Simulation summary

* PbSiS4 in I-4: DFT-HSE06 calculated smallest direct gap 2.024 eV
* monoclinic Sr2TiPbO6 in C2/m, No. 12: DFT-r2SCAN calculated smallest direct gap 2.106 eV
* trigonal InAl3Sb4 in P3m1, No. 156, +2% biaxial strain in the (11-20) plane: DFT-HSE06 calculated smallest direct gap 1.097 eV, E_strained − E_unstrained 8.294 meV atom⁻¹, average in-plane stress (tensile positive) 2.126 GPa
* MgHg2Zn3Te6 in P3m1: optB88-vdW (remark: doubtful: the gap is so narrow that the bands may be crossed or inverted) calculated smallest direct gap 0.107 eV
* Zn2HgSe3 in I212121: DFT-HSE06 calculated smallest direct gap 0.855 eV
* rhombohedral lanthanum sulfide in R-3c, No. 167: DD-r²SCANH calculated smallest direct gap 4.149 eV [lab value: La2S3 (γ, Th3P4-defect structure, I-43d): optical gap 2.9 eV]
* MgAl2O4 in Cmcm, +1.5% uniaxial strain along [100]: HISS calculated smallest direct gap 8.409 eV
* ZnCdGa4O8 in C2/m, +3.6% shear strain between [001] and [010]: B3LYP calculated smallest direct gap 3.013 eV
* cubic Sn6SiO8 in F-43m, No. 216: DFT-HSE06 calculated smallest direct gap 2.575 eV
* Zn2HfO4 in C2/m, +0.5% biaxial strain in the (010) plane: mBEEF calculated smallest direct gap 3.550 eV
* tetragonal CdZnSn2As4 in I-4, No. 82, at 4.5 GPa: DFT-HSE06 calculated smallest direct gap 0.767 eV
* tetragonal CdSnZn2Te4 in I-4, No. 82, +0.75% uniaxial strain along [001]: GW (G0W0@HSE06) calculated smallest direct gap 2.015 eV
* triclinic AgZnVSO3 in P1, No. 1: r²SCANh calculated smallest direct gap 2.689 eV
* Ga6P2As3Sb in P-4m2, +1% biaxial strain in the (001) plane: DFT-PBEsol calculated smallest direct gap 0.411 eV
* trigonal MgZnO2 in P-3m1, No. 164, at 20 GPa: DFT-r2SCAN calculated smallest direct gap 3.089 eV [lab value: MgZnO2 (alloy, P63mc): band gap 4.5 eV (film)]
* Na2TlPS4 in I-42m: DFT-HSE06 calculated smallest direct gap 3.888 eV
* tetragonal LiBeAs in P4/nmm, No. 129, -1.5% biaxial strain in the (100) plane: r²SCAN+D3(BJ) calculated smallest direct gap 1.609 eV
* orthorhombic ZnLi2SiS4 in Pmn2_1, No. 31: B3LYP calculated smallest direct gap 4.460 eV
* SrZn2P2 in I4/mmm: SCAN calculated smallest direct gap 0.903 eV [lab value: SrZn2P2 (P-3m1): smallest direct gap 1.89 eV (powder, diffuse reflectance)]
* SrCaPb2O6 in Pmc21, on the lattice of SrCaTi2O6: DFT-HSE06 calculated smallest direct gap 2.767 eV
* rhombohedral NaAcSeTe in R3m, No. 160: HSE03 calculated smallest direct gap 3.027 eV
* rhombohedral CaMgBiI in R-3m, No. 166: HISS+SOC calculated smallest direct gap 1.854 eV
* trigonal ScInN2 in P3m1, No. 156, at 4 GPa: LAK calculated smallest direct gap 2.089 eV
* RbNbS3 in Amm2, on the lattice of KNbS3: DFT-HSE06 calculated smallest direct gap 1.560 eV